First-principles data

Within DFT-r2SCAN, NiCrAs [F-43m] is found to have a volume of 14.6 Å³/atom. In the lab, NiCrAs (P-62m) shows a volume of 13.09 Å³/atom (diffraction).
Within DFT-r2SCAN, Al3Pd2Ce [P6/mmm] is found to have a volume of 18.1 Å³/atom. Experimentally, Al3Pd2Ce (P6/mmm) has a volume of 18.08 Å³/atom (diffraction).
Within r2SCAN+rVV10, Pd2CuBr2Cl4 [P-1] is found to have a volume of 24.3 Å³/atom.
Within r2SCAN+rVV10, strontium selenite [P21/m] is found to have a volume of 15.0 Å³/atom. In the lab, SrSeO3 (P21/m) shows a volume of 15.29 Å³/atom (295 K, diffraction).
InPdNa [P4/nmm] was studied in DFT-r2SCAN, where its volume equals 23.2 Å³/atom.
Within r2SCAN+U, CoCuRbF6 [Cc] is found to have a volume of 14.9 Å³/atom.
Within DFT-r2SCAN, Os3TiHf9Si [P63/mmc] is found to have a volume of 19.3 Å³/atom.
NbTaAg2S4 [P-6m2] was studied in DFT-r2SCAN, where its volume equals 19.0 Å³/atom.